When AlGaIn2Se6 (space group P1) (at 4 GPa) is calculated with DFT (PBEsol), the mean atomic volume is 23.9 Å3/atom.
We ran PET-OMAD-S (machine-learned potential) on calcium magnesium silicide (CaMgSi) (space group P4/nmm) and found that its B0 is 49 GPa.
When C3Mo4N3Ta2 (space group P3m1) is calculated with vdW-DF-cx, the mean atomic volume is 10.2 Å3/atom.
When In4GaAsSb4 (space group Imm2) is calculated with DFT-LDA, the mean atomic volume is 31.2 Å3/atom.
As measured, VRh3 (Pm-3m) has a volume of 13.66 Å³/atom (diffraction). We ran DFT (r2SCAN) on VRh3 (space group R-3m) and found that its mean atomic volume is 13.4 Å3/atom.
As measured, GeO2 (P42/mnm) has a volume of 9.26 Å³/atom (diffraction). When α-cristobalite germania (space group P41212) is calculated with r2SCAN50+SOC, the mean atomic volume is 15.0 Å3/atom.
When Pd2LiCd5 (space group Cmmm) is calculated with hybrid DFT (HSE06) (remark: doubtful: it relaxed to a cell whose proportions differ from the given one's by over 8%; without LO-TO splitting), the highest-frequency Γ mode without LO–TO splitting is 335 1/cm.
In experiments on GaS (3-layer polytype, R-3m), the band gap is 2.55 eV (film, room-temperature photoluminescence). We ran evGW@r2SCAN on gallium(II) sulfide (GaS) (space group R-3m) (ε_[0001] = -1.5%, uniaxial) and found that its calculated VBM–CBM gap is 2.75 eV.